Compound; Symmetry; Method; Result; measured
monoclinic hafnia; -; DFT-PBE; "mass density 9.985 g/cm³; nearest-neighbor distance averaged over all atoms 2.080 Å; a-axis length 5.140 Å; lattice parameter b 5.189 Å; unit-cell parameter c 5.325 Å; conventional-cell β 99.69 °"; density 10.108 g/cm³ (monoclinic, baddeleyite type, 298 K, X-ray density), a = 5.116, b = 5.172, c = 5.295 Å (on the paper's own axes)
tetragonal Pb2TiRuO6; No. 123; DFT (LDA); "mass density 9.363 g/cm³; nearest-neighbor distance averaged over all atoms 2.090 Å; a-axis length 5.526 Å; unit-cell parameter c 3.830 Å; mean distance between the lead site and the 12 closest atoms 2.745 Å"; -
tetragonal CoCuAl2; No. 123; DFT-PBE; "mass density 5.861 g/cm³; nearest-neighbor distance averaged over all atoms 2.505 Å; a-axis length 2.884 Å; unit-cell parameter c 6.009 Å; mean distance between the copper site and the 8 closest atoms 2.594 Å"; -
BeO; F-43m; DFT-PBEsol; "mass density 3.019 g/cm³; nearest-neighbor distance averaged over all atoms 1.647 Å; a-axis length 3.803 Å; mean distance between the oxygen site and the 4 closest atoms 1.647 Å"; BeO (P63mc): density 3 g/cm³ (fiber)
trigonal Pt4CoAl3; No. 156; DFT-PBEsol; "mass density 13.45 g/cm³; nearest-neighbor distance averaged over all atoms 2.533 Å; a-axis length 2.845 Å; unit-cell parameter c 16.21 Å; mean distance between the platinum site and the 12 closest atoms 2.756 Å"; -
MnP; Pnma; DFT-PBEsol; "mass density 6.226 g/cm³; nearest-neighbor distance averaged over all atoms 2.242 Å; a-axis length 5.143 Å; lattice parameter b 3.074 Å; unit-cell parameter c 5.797 Å; mean distance between the phosphorus site and the 8 closest atoms 2.371 Å"; density 5.776 g/cm³ (X-ray), a = 5.251, b = 3.167, c = 5.91 Å (single crystal, 298 K, single-crystal X-ray diffraction, on the paper's own axes)
BiTiO3; R3m; DFT-PBE; "mass density 7.821 g/cm³; nearest-neighbor distance averaged over all atoms 2.050 Å; a-axis length 5.649 Å; unit-cell parameter c 7.027 Å; mean distance between the titanium site and the 6 closest atoms 2.013 Å"; -
MgSn3O4; Cm; DFT-PBE; "mass density 5.072 g/cm³; nearest-neighbor distance averaged over all atoms 2.066 Å; a-axis length 14.12 Å; lattice parameter b 3.321 Å; unit-cell parameter c 7.090 Å; conventional-cell β 118.9 °"; -
TiGe; P63/mmc; DFT-PBE; "mass density 4.610 g/cm³; nearest-neighbor distance averaged over all atoms 2.533 Å; a-axis length 4.448 Å; unit-cell parameter c 5.065 Å; mean distance between the titanium site and the 4 closest atoms 2.550 Å"; TiGe (orthorhombic, Pmm2): density 5.86 g/cm³
hexagonal ScZnTl; No. 194; DFT-PBEsol; "mass density 8.845 g/cm³; nearest-neighbor distance averaged over all atoms 2.793 Å; a-axis length 4.568 Å; unit-cell parameter c 6.538 Å; mean distance between the scandium site and the 12 closest atoms 3.103 Å"; -
orthorhombic PbTaNb2O6; No. 38; DFT (LDA); "mass density 8.953 g/cm³; nearest-neighbor distance averaged over all atoms 2.051 Å; a-axis length 2.846 Å; lattice parameter b 11.93 Å; unit-cell parameter c 7.319 Å; mean distance between the lead site and the 12 closest atoms 2.831 Å"; -
tetragonal Zr3CN2; No. 139; DFT-PBEsol; "mass density 7.157 g/cm³; nearest-neighbor distance averaged over all atoms 2.286 Å; a-axis length 3.245 Å; unit-cell parameter c 13.83 Å; mean distance between the zirconium site and the 6 closest atoms 2.298 Å"; -
hexagonal BaNbS3; No. 194; DFT-PBEsol; "mass density 4.842 g/cm³; nearest-neighbor distance averaged over all atoms 2.658 Å; a-axis length 6.768 Å; unit-cell parameter c 5.643 Å; mean distance between the niobium site and the 6 closest atoms 2.476 Å"; -
Cs2NaF3; P-3m1; DFT-PBEsol; "mass density 4.492 g/cm³; nearest-neighbor distance averaged over all atoms 2.722 Å; a-axis length 3.877 Å; unit-cell parameter c 9.818 Å; average distance from the F site to its first coordination shell 2.724 Å"; -
SrY2SnO6; R32; DFT-PBE; "mass density 5.123 g/cm³; nearest-neighbor distance averaged over all atoms 2.114 Å; a-axis length 5.958 Å; unit-cell parameter c 15.19 Å; mean distance between the yttrium site and the 3 closest atoms 2.164 Å"; -
cubic iron; No. 227; DFT-PBE; "mass density 7.679 g/cm³; nearest-neighbor distance averaged over all atoms 2.474 Å; a-axis length 6.618 Å; average distance from the Fe site to its first coordination shell 2.588 Å"; Fe (Im-3m): density 7.86 g/cm³ (pure)